Calculated properties

As measured, undoped Ag2CdGeS4 (orthorhombic, Pna2_1, Pna21) has a band gap of 2.32 eV. We ran DD-RSH-CAM on As incorporated on the S sublattice (site 2 of 3) in wurtz-stannite Ag₂CdGeS₄ (substitution level 1/16) and found that its calculated widest DOS gap near the Fermi level E_F is 1.261 eV, its calculated HOMO-LUMO gap is 1.261 eV, its total magnetic moment per cell is 1 Bohr magnetons and its maximum local spin moment is 0.332 Bohr magnetons. Experimentally, undoped ScCuO2 (3-layer polytype, R-3m) has an optical gap of 3.88 eV (powder, UV-vis absorption spectra). When Ge substituting for O in delafossite ScCuO2 [R-3m] (1 in 14) is calculated with r2SCANh, the calculated widest DOS gap near the Fermi level E_F is 1.396 eV and the calculated HOMO-LUMO gap is 0.486 eV. In the lab, AgAlS2 (I-42d) shows a band gap of 3.13 eV (single crystal, room-temperature gap). When silver thioaluminate [P3m1] is calculated with DSH, the calculated widest DOS gap near the Fermi level E_F is 3.099 eV and the calculated HOMO-LUMO gap is 3.099 eV. We ran mTASK on a neutral Se-on-S antisite in FeSeS [P2₁/c] (24-atom supercell) and found that its calculated widest DOS gap near the Fermi level E_F is 1.378 eV and its calculated HOMO-LUMO gap is 1.378 eV. When In incorporated on the Al sublattice in Ga₃AlSb₄ [Pm] (substitution level 1/4) is calculated with GW (G0W0@r2SCAN), the calculated widest DOS gap near the Fermi level E_F is 0.668 eV and the calculated HOMO-LUMO gap is 0.668 eV. When Sb substituting for Mg in MgCd2HgS4 [Pm] (1 in 4) is calculated with HSE06, the calculated widest DOS gap near the Fermi level E_F is 1.685 eV and the calculated HOMO-LUMO gap is 0.000 eV. When Zr₁₂N₁₅Br [R3] is calculated with HSE06, the calculated widest DOS gap near the Fermi level E_F is 1.975 eV and the calculated HOMO-LUMO gap is 0.000 eV. We ran HSEsol on Ga₂PBi [I-42d] and found that its calculated widest DOS gap near the Fermi level E_F is 0.372 eV and its calculated HOMO-LUMO gap is 0.372 eV. Measurements on undoped BaMoO4 (scheelite, I41/a) find an optical gap of 4.47 eV (powder, ball-milled 30 min at 850 rpm, crystallite size 27 nm, UV-Vis absorption). We ran HSE06 on As substituting for Mo in BaMoO4 [C2/c] (1 in 4) and found that its calculated widest DOS gap near the Fermi level E_F is 4.349 eV, its calculated HOMO-LUMO gap is 0.770 eV, its total magnetic moment per cell is 1 Bohr magnetons and its maximum local spin moment is 0.221 Bohr magnetons. As measured, undoped SiO2 (amorphous, fused silica) has a band gap of 9.0 eV (298 K). When F incorporated on the O sublattice (site 1 of 3) in keatite (silicon(IV) oxide) (substitution level 1/24) is calculated with r2SCAN0 (remark: doubtful), the calculated widest DOS gap near the Fermi level E_F is 4.326 eV. When Sb incorporated on the P sublattice (next to 1 Al and 3 Ga) in GaAl₂PAs₂ [P3m1] (substitution level 1/8) is calculated with vdW-DF2, the calculated widest DOS gap near the Fermi level E_F is 1.032 eV and the calculated HOMO-LUMO gap is 1.032 eV. We ran PBEsol on Cl substituting for O (next to 1 Cd, 3 Na and 2 Sn) in Na2CdSnO4 [P2/m] (1 in 16) and found that its calculated widest DOS gap near the Fermi level E_F is 1.013 eV and its calculated HOMO-LUMO gap is 0.000 eV.